DFT results

Q: What does DFT-PBEsol give for the (11-20) surface plane of hexagonal NiMoP2 [No. 194] (film thickness 8.3 Å)?
A: The work function is 4.76 eV.

Task: estimate the DFT-PBE result for the (11-20) surface plane of rhombohedral AlTaCSi [No. 160] (film thickness 4.6 Å).
Answer: work function 4.05 eV

Q: What does DFT-PBE give for P substituting for Se (next to 2 Mo and 1 W) in a sheet of WMoSe4 (1 in 24) (remark: doubtful)?
A: The work function is 5.34 eV.

Q: What does DFT-r2SCAN give for a (001)-oriented slab of CuAuSn (approximately 13 Å in thickness, {001}-oriented in the parent tetragonal frame, lead in place of the outermost tin) (remark: doubtful)?
A: The work function is 4.19 eV.

Task: estimate the rev-vdW-DF2 result for a 2D sheet of tetragonal Fe2SSe [No. 99] (1-layer slab) (remark: doubtful).
Answer: work function 4.99 eV

Q: What does DFT-r2SCAN give for the (001) surface of RuNi2Si6 [Immm] (11.7 Å film)?
A: The work function is 5.03 eV.

Task: estimate the DFT-PBEsol result for the (10-10) surface plane of rhombohedral Ti3Nb3Bi2 [No. 155] (film thickness 8.7 Å).
Answer: work function 3.77 eV

As measured, NbSe2 (P63/mmc) has a work function of 5.9 eV.
Task: estimate the PBE+D3(BJ) result for a sheet of NbSe2 [P63/mmc] (4 layers).
Answer: work function 5.56 eV